Calculated properties

Task: estimate the optB86b-vdW result for Heusler ScNi2Sn.
Answer: volume 15.0 Å³/atom
Experiment gives it a volume of 15.10 Å³/atom (diffraction).